Calculated properties

## VHgBr₄ (C2/m)
HSE06+D3(BJ) results
remark: not the ground state
cell volume per atom: 27 Å^3/atom

## Ba2Mg4Se5S (C2)
PBEsol results
cell volume per atom: 25 Å^3/atom

## ordered SrAuAs₀.₇₅P₀.₂₅ (Imm2), -0.5% biaxial strain in the (001) plane
r2SCAN results
cell volume per atom: 26 Å^3/atom

## wurtzite cadmium sulfide (P6₃mc), -0.75% uniaxial strain along [1-100]
Stillinger-Weber (force field) results
cell volume per atom: 25 Å^3/atom
experiment: unstrained CdS (P63mc): volume 25.12 Å³/atom (diffraction)

## ceria (CeO₂)
SOGGA results
cell volume per atom: 13 Å^3/atom
experiment: volume 13.20 Å³/atom (diffraction)

## Ge₃P₄ (P6₃/m)
r2SCAN results
cell volume per atom: 24 Å^3/atom

## ZrGe2CuN (P4/mmm)
HSE06 results
cell volume per atom: 16 Å^3/atom

## Ba4GeS5 (I4)
vdW-DF-cx results
cell volume per atom: 30 Å^3/atom

## AgCu5 (P4/mmm)
r2SCAN results
cell volume per atom: 12 Å^3/atom

## La₄CuAu₂Ge (Pmm2)
PBEsol results
cell volume per atom: 26 Å^3/atom

## Co₂MnNiB₂ (Fmm2)
MACE-MPA-0 (machine-learned potential) results
cell volume per atom: 9 Å^3/atom

## ordered Hf₀.₅Ti₀.₅SeTe (P3̄m1)
r2SCAN+D3(BJ) results
cell volume per atom: 26 Å^3/atom